DFT results

Compound, Symmetry, System, experimental value, Functional, Remark, Result
triclinic CuTiO3 (copper titanate), P-1, -, -, r2SCAN+U, -, maximum local magnetic moment 0.66 μ_B; net magnetization 0.00 T
tetragonal Ta8InTe, P42/m, -, -, r2SCAN+rVV10, -, average volume per atom 18.3 A^3/atom
triclinic SrLa15Ni8O24F16, P1, -, -, r2SCAN+U, -, calculated E_gap 0.07 eV
triclinic La8Ti7IrNb7WO48, P1, -, -, r2SCANh, -, formation energy -3.28 eV/atom
orthorhombic Ti4GaN2(131), Cmcm, -, -, r2SCAN, -, surface energy 2.13 J m⁻²
cubic ScRhTe, F-43m, -, -, r2SCANh, -, average volume per atom 20.4 A^3/atom
hexagonal HfNi4Cu, P63mc, -, -, r2SCAN, -, ρ 10.78 g cm⁻³; decomposition energy (negative if stable) 34 meV per atom; E_coh 5.12 eV/atom; N(EF) 0.77 per eV per atom
tetragonal HgCd3Te4, I-42m, neutral tellurium monovacancy (V_Te), -, r2SCAN+rVV10, -, net magnetic moment of the vacancy supercell relative to the pristine supercell 0.00 μ_B
monoclinic IrSiSe, P21/c, -, -, r2SCAN, -, ρ 9.55 g cm⁻³; decomposition energy (negative if stable) -32 meV per atom; E_coh 5.41 eV/atom
rhombohedral Ga28As6P21N, R3, -, -, r2SCANh, -, average volume per atom 20.2 A^3/atom
orthorhombic perovskite gadolinium orthogallate, -, -, -, "a search for hops corrected in HSE06 (with a learned potential, which alone relaxed some or all structures)", here with no correction for the supercell's size, O vacancy migration barrier along the lowest-energy path (HSE06) 0.48 eV
triclinic (C3AsN3F8)3(C3AsN3IF7), P1, (01-1) face, -, r2SCAN+rVV10, -, surface energy 0.12 J m⁻²
SrSO4, Cmcm, -, -, HSEsol, -, calculated E_gap 7.77 eV
tetragonal TaInAl2(213), I4/mmm, -, -, r2SCAN, -, surface energy 1.57 J m⁻²
AgTeO3, P21/c, -, -, HSE06, -, calculated minimum vertical gap between the valence and conduction bands 3.19 eV
Ti32Ga4Ge8As4O, Amm2, no spin, -, r2SCAN, -, average volume per atom 15.5 A^3/atom
monoclinic Mo9S26, Cm, -, -, r2SCAN+rVV10, -, ρ 3.46 g cm⁻³; decomposition energy (negative if stable) 34 meV per atom; E_coh 4.54 eV/atom
monoclinic Mg2CdTe3, Cc, -, -, HSE06 with spin-orbit coupling, -, Rashba contribution to the spin texture at the conduction band edge (HSE06) 0.00 %; valley splitting energy at the top of the valence band with the HSE06 hybrid functional 0.000 meV; HSE06+SOC band gap indirectness (E_dir − Eg) 0.00 eV
tetragonal YNiSi, I41md, -, -, r2SCAN, -, modulus of rigidity 54 GPa; modulus of elasticity 141 GPa
Ru2SnTe, Pmn21, -, -, r2SCAN+rVV10, -, formation energy -0.05 eV/atom
TlV8Se14S2, P2/m, -, -, r2SCAN, -, ρ 4.63 g cm⁻³; decomposition energy (negative if stable) 28 meV per atom; E_coh 4.09 eV/atom; N(EF) 0.16 per eV per atom
hexagonal CuNbSe2, P63mc, -, -, HSE06, -, calculated E_gap 0.27 eV
hexagonal Ca6RuPd2, P-62m, -, -, r2SCAN, -, ρ 3.92 g cm⁻³; decomposition energy (negative if stable) 98 meV per atom; E_coh 3.28 eV/atom; N(EF) 0.48 per eV per atom
orthorhombic YTcSi2(150), Cmcm, -, -, r2SCAN, -, electron work function 4.21 eV
Sc3InN2, P63/mmc, -, -, r2SCAN, -, magnetic moment 0.00 μB/atom
rhombohedral Cs9Ag3As2I6, R-3m, "neutral iodine monovacancy (V_I), μ_I at the I-rich limit", -, r2SCAN+rVV10, -, defect formation enthalpy ΔHf 3.71 eV
rhombohedral Si5O(AsO4)6, R-3, -, -, HSE06, -, calculated E_gap 5.86 eV
cubic Sc3NbC3, Pm-3m, -, -, r2SCAN, -, bulk modulus B0 182 GPa
Rb17Sc3In16Hf2O40, Pm, -, -, r2SCAN, -, modulus of rigidity 46 GPa; modulus of elasticity 117 GPa
Heusler Fe2VAl(100), -, non-spin-polarized, -, r2SCAN, may be polar, surface energy 3.86 J m⁻²
GdAgHg6Cd4Te4Se8, P1, -, -, r2SCAN+rVV10, -, average volume per atom 31.0 A^3/atom
tetragonal LaB2C2, P4/mbm, -, volume = 11.55 Å³/atom (diffraction), r2SCAN, -, average volume per atom 11.6 A^3/atom